Computed values

Calculations on barium ruthenium oxide (BaRuO4) (No. 9) with r2SCAN meta-GGA yield a V/N of 16.5 Å³ per atom.
With r²SCAN+U, we obtain for Fe2O3 (P-1) a V/N of 10.9 Å³ per atom. In the lab, Fe2O3 (R-3c) shows a volume of 10.04 Å³/atom (diffraction).